Simulation summary

## NaCl-type gadolinium arsenide
PBE results
mean atomic volume: 25.6 A^3/atom
lab value: volume 25.08 Å³/atom (diffraction)

## CuZn2GaSe4 [Pmn21, #31]
r2SCAN+rVV10 results
mean atomic volume: 22.0 A^3/atom